Calculated properties

- 2H-barium nickelate: HSE06 lattice constant a 5.645 Å, lattice constant c 4.775 Å, density 6.150 g/cm³, mean distance to the nearest neighbour 2.050 Å, mean distance from Ba to its 12 nearest neighbours 2.922 Å; vs observed: a = 5.629, c = 4.811 Å (diffraction)
- Ir4Cu3O12 (space group #204): r2SCAN+rVV10 density of states within about 0.4 eV of the Fermi level 0.727 states/eV per atom
- BaCa2Mg(110) surface (space group #99), t_film = 8.7 Å: optPBE-vdW (remark: doubtful: it includes the strain energy of another functional's geometry) surface energy 0.48 J/m2
- LaYAg2(110) surface (space group #123), t_film = 7.7 Å: PBEsol surface energy 0.99 J/m2
- YPt3As(100) surface (space group #107), t_film = 6.0 Å: LDA calculated band gap 0.00 eV
- Y6PtIn2 (space group #189), neutral Pt interstitial (Pt_i), 27 atoms per supercell: HSE06 density of states within about 0.4 eV of the Fermi level 0.812 states/eV per atom
- Ta2Mo3S5Se5 (space group Cm), sheet, 1 layer: HISS calculated band gap 0.00 eV
- ZnBr2 (zinc dibromide) (space group #122): HSE06 calculated smallest direct gap 4.681 eV
- W6Nb3Mo3Pt4 (space group #42): PBEsol (remark: doubtful) energy of mixing from W3Mo3Pt2 and W3Nb3Pt2 in the P-4m2 structure 1.319 meV/atom
- TiNi6Zn (space group #123), Ni-site Cu (CuNi) (site 2 of 2), 1 out of 24: PBEsol (remark: doubtful: two programs disagree under PBEsol) net spin moment of the cell 2.173 μB
- PtAg3 (space group I4/mmm), (100) surface, 4.0 Å film: PBEsol density of states within about 0.2 eV of the Fermi level 0.437 states/eV per atom
- NbCo2(10-10) surface (space group #194), t_film = 12.2 Å: PBEsol work function 4.31 eV
- SrMg2In9 (space group P4/mmm), Au substituting for Mg, 1 in 8: r²SCAN substitution energy 0.03 eV
- MgSnO2 (space group Pmm2), sheet, 1 layer: SCAN+rVV10 calculated band gap 2.73 eV
- Cr2AuSe4 (space group #227), Se-site P (PSe), doped with 12.5% phosphorus: HSE06 density of states within about 0.4 eV of the Fermi level 0.300 states/eV per atom, spin polarisation near the Fermi level 7.89 %, net spin moment of the cell 11.04 μB, largest spin moment on one atom 3.109 μB
- TaNbAsP (space group Cc), Pb substituting for As (site 1 of 2), 1 in 8: HSE06 substitution energy 3.61 eV
- zeta′-Au5Sn, Au-site Pb (PbAu) (next to 9 Au and 3 Sn), 1 out of 20: HSE06 (remark: doubtful) substitution energy 0.60 eV
- TaNbMoRh (space group F-43m), neutral Mo-on-Ta antisite, 32-atom cell: LAK density of states within about 0.4 eV of the Fermi level 0.788 states/eV per atom
- Ge3Si8C (space group Cm), neutral Ge vacancy (next to 2 Ge and 2 Si), 36-atom cell, from the pure elements: TM (remark: doubtful: it includes the strain energy of another functional's geometry) defect formation energy 1.65 eV
- RuIr2Si2 (space group #164): MACE-MPA-0 (machine-learned potential) shear modulus (Hill average) 94.51 GPa, Young's modulus (Hill average) 250.3 GPa, elastic constant C11 375.2 GPa, elastic constant C12 173.2 GPa, elastic constant C13 193.2 GPa, elastic constant C33 282.4 GPa
- Ru2CoNiGe4(010) surface (space group #8), t_film = 9.3 Å: PET-OMat-S (machine-learned potential) surface energy 1.52 J/m2
- TaNb2Se6H3 (space group #8): LDA volume 16.1 Å³/atom
- MgAu3Cu (space group C2/c), neutral Au-on-Mg antisite, 30-atom cell, from the pure elements: r²SCAN defect formation energy 1.34 eV
- CaRuAsF(100) surface (space group #129), t_film = 6.0 Å: rev-vdW-DF2 density of states within about 0.2 eV of the Fermi level 0.571 states/eV per atom
- Nb4Co5Ni3 (space group #6): PET-OMat-S (machine-learned potential) bulk modulus 193 GPa
- Li2MoOF5 (space group #8), neutral Mo on the Li site (MoLi), 27 atoms per supercell: LDA net spin moment of the cell 5.992 μB, largest spin moment on one atom 2.086 μB
- CdPtSi (space group #62): HSE06 density of states within about 0.4 eV of the Fermi level 0.225 states/eV per atom
- TiRu5Si4 (space group #123): MACE-MPA-0 (machine-learned potential) lowest optical phonon at the zone centre (negative if imaginary) 66.84 cm⁻¹
- HfAuN(10-11) surface (space group #166), t_film = 12.1 Å: vdW-DF-C09 (remark: doubtful: the cells may differ in a second way, such as a distortion that only some of them made, so their differences needn't come from the stated change) ionization energy 4.75 eV
- SrMgSi(100) surface (space group #62), t_film = 7.7 Å: r²SCAN mean distance to the nearest neighbour 2.850 Å, distance between the film's outermost nuclei 8.497 Å, shortest distance between two atoms 2.552 Å
- Sc4PdNi2Cu (space group #166), Pd-site Cd (CdPd), 1 out of 4: PBEsol density of states within about 0.4 eV of the Fermi level 0.728 states/eV per atom
- CaMgIn(10-10) surface (space group #189), t_film = 6.9 Å: SG4 (remark: doubtful) density of states within about 0.2 eV of the Fermi level 0.822 states/eV per atom